## Br6CdK2Mg (P21/c, No. 14)
r2SCAN meta-GGA results
E_f: -1.6 eV per atom

## AuTl (P63/mmc, No. 194)
r2SCAN meta-GGA results
E_f: 0.0 eV per atom

## LiMnO4P (Cmcm, No. 63)
GGA-PBE results
E_f: -2.1 eV per atom

## Ni3Ta (I4/mmm, No. 139)
r2SCAN meta-GGA results
E_f: -0.3 eV per atom

## B4HfTa (P6/mmm, No. 191)
r2SCAN meta-GGA results
E_f: -0.9 eV per atom

## Sr5Sb3 (P63/mcm)
GGA-PBE results
E_f: -1.0 eV per atom

## F6PdZn (R-3, No. 148)
r2SCAN meta-GGA results
E_f: -1.9 eV per atom

## ErInIr2 (Fm-3m, No. 225)
r2SCAN meta-GGA results
E_f: -0.6 eV per atom

## LaO6TeV (P-421m, No. 113)
r²SCAN+rVV10 results
E_f: -2.4 eV per atom

## CrIr3 (Pm-3m, No. 221), treated as non-magnetic
GGA-PBE results
E_f: -0.2 eV per atom

## AuBr4Rb (P21/c, No. 14)
r²SCAN+rVV10 results
E_f: -0.9 eV per atom
experimental value: formation enthalpy -497.5 kJ/mol (isoperibol solution calorimetry)

## FeSe2Tl (C2/m, No. 12)
r²SCAN+rVV10 results
E_f: -0.5 eV per atom